| formula | space group | system | experiment | functional | result |
|---|---|---|---|---|---|
| tungsten oxide (WO2) | Pa-3 | - | WO2 (P21/c): volume 11.09 Å³/atom (diffraction) | r2SCAN | cell volume per atom 10 Å³/atom |
| 4H-SiC | P63mc | -1.5% biaxial strain in the (0001) plane | unstrained SiC (4H, P63mc): band gap 3.2 eV (indirect) | GW (G0W0@PBEsol) | calculated band gap 3.0 eV |
| cubic VN | - | - | shear modulus 142 GPa (NaCl type), Young's modulus 357 GPa (NaCl type); VN (Fm-3m): C44 133 GPa (film, line-focus acoustic microscopy), Poisson's ratio 0.256 (film, VRH average of measured elastic constants); VN (cubic, Fm-3m): C11 530 GPa (epitaxial single-crystal film on MgO(001), 1.2 um thick, SAW velocity directional variation), C12 142 GPa (epitaxial single-crystal film on MgO(001), 2.6 um thick, SAW velocity directional variation) | GFN1-xTB (tight binding) | GH 45.72 GPa; polycrystalline Young's modulus (Hill) 125.2 GPa; stiffness matrix element C11 211.7 GPa; stiffness matrix element C12 133.7 GPa; stiffness matrix element C44 50.80 GPa; ν (Hill average) 0.369 |
| manganese selenide (MnSe) | P6_3/mmc | - | MnSe (P63mc): volume 24.70 Å³/atom (diffraction) | PBEsol | cell volume per atom 18 Å³/atom |